When cubic diplatinum silicide (space group Fm3̄m) is calculated with TM, the volume is 15 Å³ per atom. In experiments on Pt2Si (I4/mmm), the volume is 15.49 Å³/atom (diffraction).
We ran PBEsol on RbLi2As (space group R-3m) and found that its volume is 25 Å³ per atom.